Simulation summary

1. 3C-SiC, +1.6% uniaxial strain along [110]: EDIP (force field) strain energy 3.065 meV per atom, uniaxial normal stress (compression negative) 5.840 GPa
2. theta-TaN: GGA-PBEsol formation energy per atom -1.33 eV/atom [expt.: TaN (phase not stated): formation enthalpy -243.3 kJ/mol (298 K)]
3. Al4P3As [No. 160]: r²SCAN computed Eg^dir 2.604 eV
4. BN [No. 216], at 6 GPa: GGA-PBEsol me* 0.38 m₀
5. hcp Pb [No. 194]: GGA-PBEsol (remark: doubtful) mean magnitude of the group velocity on the Fermi surface 10.46 10⁵ m/s, ΔE vs. FCC 16.77 meV per atom
6. β-tin Si [I41/amd]: GGA-PBEsol mean density of states in a window of roughly ±0.2 eV centred on EF 0.361 states/eV per atom, mean magnitude of the group velocity on the Fermi surface 12.61 10⁵ m/s, ΔE vs. the cubic diamond phase 185.1 meV per atom
7. anti-CdI2-type Ta2C, at 6 GPa: GGA-PBE V/N 13.6 Å^3/atom [expt.: Ta2C (P-3m1) at ambient pressure: volume 13.77 Å³/atom (293 K, diffraction)]
8. K [No. 225]: GGA-PBEsol ρ 0.915 g/cm^3 [expt.: K (Im-3m): density 860 kg/m³ (at STP)]
9. FeMg2Br6 [No. 225]: HSE highest spin moment of any atom 3.974 Bohr magnetons
10. B2 OsTi [No. 221]: PET-OMAD-S (machine-learned potential) formation energy per atom -0.68 eV/atom
11. CdPd [No. 123]: r²SCAN elastic stiffness c13 120.5 GPa, elastic stiffness c33 153.7 GPa, elastic stiffness c44 70.97 GPa, VRH Poisson's ratio 0.354, polycrystalline longitudinal sound velocity 4.165 km/s, transverse sound velocity vt of the polycrystalline aggregate 1.978 km/s
12. Ge3Si [No. 115], +1.5% biaxial strain in the (001) plane: GGA-PBEsol modulus of rigidity (Hill average) 51.87 GPa, Young's modulus E in the Hill approximation 124.2 GPa, elastic stiffness c11 141.8 GPa, elastic stiffness c12 18.92 GPa, elastic stiffness c13 45.04 GPa, elastic stiffness c33 114.4 GPa
13. AlCu2Pt [No. 225]: EAM (force field) (remark: doubtful: the cell is unstable against strain in DFT) modulus of rigidity (Hill average) 26.18 GPa, Young's modulus E in the Hill approximation 73.80 GPa, elastic stiffness c11 139.7 GPa, elastic stiffness c12 134.0 GPa, elastic stiffness c44 74.08 GPa, VRH Poisson's ratio 0.409
14. HfTiWC2 [R3m], on the lattice of HfVWC2: GGA-PBE mean density of states in a window of roughly ±0.2 eV centred on EF 0.313 states/eV per atom
15. Nowotny–Juza ZnLiP, at 4 GPa: GGA-PBEsol frequency of the lowest Γ-point optical mode (negative values denote imaginary frequencies) 259.3 cm^-1, lattice thermal conductivity (κxx + κyy + κzz)/3 at 300 K 15.83 W/(m K), average κL at 300 K (isotopically pure) 16.30 W/(m K)
16. Ba2AsCl [R-3m]: GGA-PBEsol me* 0.43 m₀
17. GaSc2N3 [No. 139]: GGA-PBEsol V/N 10.7 Å^3/atom
18. AlB2-type TiB2 [P6/mmm], at 5 GPa: MS2 mean density of states in a window of roughly ±0.2 eV centred on EF 0.126 states/eV per atom
19. delta-AuSn [P63/mmc], -1.6% biaxial strain in the (11-20) plane: GGA-PBEsol V/N 22.2 Å^3/atom [expt.: unstrained AuSn (P63/mmc): volume 22.35 Å³/atom (diffraction)]
20. zincblende AlP, at 1.5 GPa: GW (G₀W₀@PBEsol) computed Eg^dir 4.291 eV [expt.: AlP (cubic, F-43m) at ambient pressure: smallest direct gap 3.6 eV (4.2 K, at Γ point)]
21. K2PdF4 [P4/mmm]: r²SCAN formation energy per atom -2.40 eV/atom
22. Al3Mo2 [No. 139], on the lattice of Ru2Al3: GGA-PBEsol mean density of states in a window of roughly ±0.2 eV centred on EF 0.738 states/eV per atom
23. NbMoHf2N4 [No. 119]: SevenNet-l3i5 (machine-learned potential) frequency of the lowest Γ-point optical mode (negative values denote imaginary frequencies) 70.32 cm^-1
24. rocksalt PbSe, -2% uniaxial strain along [001]: GFN1-xTB (tight binding) V/N 25.5 Å^3/atom [expt.: unstrained PbSe (Fm-3m): volume 28.67 Å³/atom (298 K, diffraction)]